Formula; Space group; Case; Method; Atomic volume [Å³ per atom]; measured
monoclinic SrLaCl5; C2/c, monoclinic; -; r²SCAN; 26; -
tetragonal Bi2InO4F; I-4m2, tetragonal; -; r²SCAN; 16; -
monoclinic Y3Te2Se; C2/m, monoclinic; -; r²SCAN+rVV10; 27; -
triclinic Mg16Sn16(CN2)N30; P1, triclinic; non-spin-polarized; r²SCAN; 14; -
Sc2GeSe4; Fd-3m; -; r²SCANh; 26; -
ZnMnSnO4; P4122; -; r²SCAN+U; 12; -
orthorhombic Sr7Cu8ZnO16; Fmm2, orthorhombic; -; r²SCAN+U; 13; -
rhombohedral Zr12Al12C4S; R3m, rhombohedral; non-spin-polarized; r²SCAN; 17; -
rhombohedral Y3Ir7B2; R-3m, rhombohedral; -; r²SCAN; 16; -
Pb3Mo15Se19; P21/m; -; r²SCAN; 23; -
trigonal Tl2PbS2; P-3m1, trigonal; -; r²SCAN+rVV10; 29; -
KAu3Sn3; Pmmn; -; r²SCAN; 24; volume 23.64 Å³/atom (293 K, diffraction)
tetragonal Ga2Te5; I4/m, tetragonal; -; r²SCAN+rVV10; 31; -
tetragonal ZnInGaS4; I-4, tetragonal; -; r²SCAN; 23; -
orthorhombic Cs2TeO4; Pnma, orthorhombic; -; r²SCAN; 24; -
AgGeSiP3; Cc; -; HSE06; 20; -